Simulation summary

Stillinger-Weber (force field) run on 4H-zinc sulfide, +0.8% biaxial strain in the (0001) plane (remark: without LO-TO splitting) finished: ω_max(Γ) = 471 cm^-1; vs measured: unstrained ZnS (F-43m): highest zone-centre phonon 278 cm⁻¹ (at 16 K, by Raman scattering)
PBEsol run on KSrCO3F (P-6m2, No. 187) (remark: without LO-TO splitting) finished: ω_max(Γ) = 1429 cm^-1
PBEsol run on Cd2STe (P3m1, No. 156), +2% biaxial strain in the (0001) plane (remark: without LO-TO splitting) finished: ω_max(Γ) = 253 cm^-1
PBE run on wurtzite cadmium selenide, +1% uniaxial strain along [0001], other dimensions held (remark: without LO-TO splitting) finished: ω_max(Γ) = 170 cm^-1
PET-OMat-S (machine-learned potential) run on In2AlAs2Sb (Imm2) (remark: without LO-TO splitting) finished: ω_max(Γ) = 316 cm^-1
SevenNet-l3i5 (machine-learned potential) run on Sr2ZrNbO6 (P4/mmm, No. 123) (remark: without LO-TO splitting) finished: ω_max(Γ) = 735 cm^-1
PBEsol run on Ga2CS (P3m1, No. 156), +1.2% biaxial strain in the (10-10) plane (remark: without LO-TO splitting) finished: ω_max(Γ) = 626 cm^-1
SevenNet-0 (machine-learned potential) run on B2 RuAl (Pm-3m) (remark: without LO-TO splitting) finished: ω_max(Γ) = 196 cm^-1
WC run on Zn2AsI (R3m, No. 160) (remark: without LO-TO splitting) finished: ω_max(Γ) = 266 cm^-1
MACE-MPA-0 (machine-learned potential) run on BaPdNiAs2 (I-4m2, No. 119) (remark: without LO-TO splitting) finished: ω_max(Γ) = 187 cm^-1
SevenNet-0+D3(BJ) (machine-learned potential) run on Pb3HfTi2O9 (Cmmm) (remark: without LO-TO splitting) finished: ω_max(Γ) = 803 cm^-1
PET-OMat-S (machine-learned potential) run on GaVC2 (R3m, No. 160) (remark: without LO-TO splitting) finished: ω_max(Γ) = 753 cm^-1
SevenNet-l3i5 (machine-learned potential) run on MgZrRuSn (F-43m, No. 216) (remark: without LO-TO splitting) finished: ω_max(Γ) = 191 cm^-1
PBEsol run on hcp ruthenium, +1.5% biaxial strain in the (0001) plane (remark: without LO-TO splitting) finished: ω_max(Γ) = 270 cm^-1
MACE-MPA-0 (machine-learned potential) run on Cu2InGaO4 (P-3m1, No. 164) (remark: without LO-TO splitting) finished: ω_max(Γ) = 658 cm^-1
PBEsol run on KLiTe (P4/nmm, No. 129), +1.5% biaxial strain in the (001) plane (remark: without LO-TO splitting) finished: ω_max(Γ) = 326 cm^-1
PBE run on MgZnO2 (Cmmm) (remark: without LO-TO splitting) finished: ω_max(Γ) = 570 cm^-1
SevenNet-0 (machine-learned potential) run on PbTi2ZrO6 (P4/mmm, No. 123) (remark: without LO-TO splitting) finished: ω_max(Γ) = 744 cm^-1
PET-MAD-S 1.6 (machine-learned potential) run on Ta3SiGe4 (P-43m) (remark: without LO-TO splitting) finished: ω_max(Γ) = 302 cm^-1
r2SCAN run on 2H-silver cobalt oxide (remark: without LO-TO splitting) finished: ω_max(Γ) = 674 cm^-1
r2SCAN+rVV10 run on 1T-titanium diselenide, -2.4% biaxial strain in the (0001) plane, other dimensions held (remark: without LO-TO splitting) finished: ω_max(Γ) = 322 cm^-1
PBE run on HgCdSe2 (P3m1) (remark: without LO-TO splitting) finished: ω_max(Γ) = 176 cm^-1
PET-MAD-S 1.6 (machine-learned potential) run on osbornite (titanium nitride), +3% biaxial strain in the (001) plane, other dimensions held (remark: without LO-TO splitting) finished: ω_max(Γ) = 526 cm^-1
PBEsol run on NbSiC2 (P6_3mc, No. 186) (remark: without LO-TO splitting) finished: ω_max(Γ) = 709 cm^-1
PBEsol run on ZrWO5 (I4mm) (remark: without LO-TO splitting) finished: ω_max(Γ) = 1016 cm^-1
SevenNet-0 (machine-learned potential) run on Cd3HgS3Se (P3m1, No. 156) (remark: without LO-TO splitting) finished: ω_max(Γ) = 266 cm^-1
PBEsol run on Cu2FeH6 (Fm-3m, No. 225) (remark: without LO-TO splitting) finished: ω_max(Γ) = 1921 cm^-1
PET-OMat-S (machine-learned potential) run on Ag2AuSn (P3m1, No. 156) (remark: without LO-TO splitting) finished: ω_max(Γ) = 148 cm^-1
PET-OMAD-S (machine-learned potential) run on Hg6PAs (P-6m2, No. 187) (remark: without LO-TO splitting) finished: ω_max(Γ) = 143 cm^-1
SevenNet-l3i5 (machine-learned potential) run on SnC2O6 (C222, No. 21) (remark: without LO-TO splitting) finished: ω_max(Γ) = 1113 cm^-1
PBEsol run on CaCdC2O6 (R-3) (remark: without LO-TO splitting) finished: ω_max(Γ) = 1409 cm^-1
MACE-MPA-0 (machine-learned potential) run on NbCu (P-6m2) (remark: without LO-TO splitting) finished: ω_max(Γ) = 193 cm^-1